{"compound": "orthorhombic AgSe2Y", "space_group": "#19", "method": "HSE06", "ΔEf [eV per atom]": -1.44}
{"compound": "BaZnGe", "space_group": "P4/nmm", "experiment": "BaZnGe (P63/mmc): volume = 27.68 Å³/atom (diffraction)", "method": "HSE06", "V/N [Å³ per atom]": 26.8}
{"compound": "orthorhombic Ga5InSi2Sr4", "space_group": "#44", "method": "HSE12s", "density of states within about 0.4 eV of the Fermi energy [states/eV per atom]": 0.322}
{"compound": "tetragonal B2C2Sr", "space_group": "#140", "method": "PET-MAD-S 1.6 (machine-learned potential)", "GH [GPa]": 91.78, "E_VRH [GPa]": 224.1, "single-crystal elastic constant C11 [GPa]": 376.0, "single-crystal elastic constant C12 [GPa]": 175.9, "single-crystal elastic constant C13 [GPa]": 23.88, "single-crystal elastic constant C33 [GPa]": 167.9}
{"compound": "Zn4Cu2Ga", "space_group": "I4/mmm", "method": "PET-OMat-S (machine-learned potential)", "incompressibility [GPa]": 76}
{"compound": "trigonal AsGeNa", "space_group": "#156", "method": "WC", "calculated Eg [eV]": 0.19}
{"compound": "PdCuGa2", "space_group": "Fm-3m", "method": "LDA", "remark": "without LO-TO splitting", "highest-frequency Γ mode without LO–TO splitting [1/cm]": 170}
{"compound": "orthorhombic Al3GaP3Sb", "space_group": "#38", "method": "r2SCAN+SOC", "hole effective mass mh* harmonically averaged over directions [mₑ]": 0.211}
{"compound": "EuMnCoP2", "space_group": "I-4m2", "method": "MACE-MPA-0 (machine-learned potential)", "lowest optical phonon frequency at Γ (imaginary shown as negative) [1/cm]": 112.3}
{"compound": "orthorhombic Au4Rb4SSe3", "space_group": "#44", "method": "r2SCAN", "ΔEf [eV per atom]": -0.87}
{"compound": "monoclinic Cs5F2H3", "space_group": "#12", "system": "under biaxial strain of +2.4% in the (001) plane, other dimensions fixed", "method": "PBEsol", "remark": "without LO-TO splitting", "highest-frequency Γ mode without LO–TO splitting [1/cm]": 621}
{"compound": "trigonal C3HfNbW", "space_group": "#156", "method": "rev-vdW-DF2", "lowest optical phonon frequency at Γ (imaginary shown as negative) [1/cm]": 82.01}
{"compound": "orthorhombic HfLi2Na2Te4", "space_group": "#21", "method": "LDA", "V/N [Å³ per atom]": 49.2}
{"compound": "W2CSi", "space_group": "Pmn21", "method": "HSEsol+SOC", "density of states within about 0.2 eV of the Fermi energy [states/eV per atom]": 0.356}
{"compound": "cubic AlRu7", "space_group": "#225", "method": "PET-OMat-S (machine-learned potential)", "ΔEf [eV per atom]": 0.04}
{"compound": "tetragonal F4Tl2Zn", "space_group": "#139", "method": "PBEsol", "ε(0)": 36.8}
{"compound": "Ta2VN3", "space_group": "P63/mmc", "method": "PET-MAD-S 1.6 (machine-learned potential)", "single-crystal elastic constant C44 [GPa]": 281.2, "Poisson's ratio from the Hill-averaged bulk and shear moduli": 0.205, "longitudinal sound velocity vl (polycrystalline) [km s⁻¹]": 6.899, "shear sound speed (polycrystalline) [km s⁻¹]": 4.201, "Debye temperature derived from elastic moduli [K]": 639.5}
{"compound": "orthorhombic Hg3PbS2Te2", "space_group": "#38", "method": "LDA", "remark": "without LO-TO splitting", "highest-frequency Γ mode without LO–TO splitting [1/cm]": 286}
{"compound": "rhombohedral AsCd4P2Rb", "space_group": "#166", "method": "r2SCAN", "ΔEf [eV per atom]": -0.32}
{"compound": "GeSi7", "space_group": "I-42m", "method": "HLE17", "calculated Eg [eV]": 1.49}
{"compound": "ZrCr2SiC4", "space_group": "P3m1", "system": "on the lattice of TiCr2SiC4", "method": "r2SCAN", "lowest optical phonon frequency at Γ (imaginary shown as negative) [1/cm]": 83.77}
{"compound": "rhombohedral BiFeNaO6Ti", "space_group": "#146", "method": "PBEsol", "remark": "doubtful", "GH [GPa]": 81.11, "E_VRH [GPa]": 201.3, "single-crystal elastic constant C11 [GPa]": 284.8, "single-crystal elastic constant C12 [GPa]": 118.3, "single-crystal elastic constant C13 [GPa]": 61.78, "single-crystal elastic constant C33 [GPa]": 170.3}
{"compound": "trigonal ordered PbSi0.25Ge0.75", "space_group": "#156", "system": "(10-10) biaxial strain, ε = -1.5%", "method": "HSE06", "density of states within about 0.2 eV of the Fermi energy [states/eV per atom]": 0.052, "strain energy Es [meV per atom]": 4.214, "average in-plane normal stress (+ tensile, − compressive) [GPa]": -1.490}
{"compound": "rhombohedral GeLiP", "space_group": "#160", "method": "PET-OMat-S (machine-learned potential)", "lowest optical phonon frequency at Γ (imaginary shown as negative) [1/cm]": 175.7, "average lattice thermal conductivity at 300 K [W m⁻¹ K⁻¹]": 3.945, "lattice thermal conductivity perpendicular to the c axis at 300 K [W m⁻¹ K⁻¹]": 5.055, "c-axis phonon thermal conductivity κph at T = 300 K [W m⁻¹ K⁻¹]": 1.726, "isotropic average of the lattice thermal conductivity tensor at 300 K in the absence of isotopic disorder [W m⁻¹ K⁻¹]": 4.037}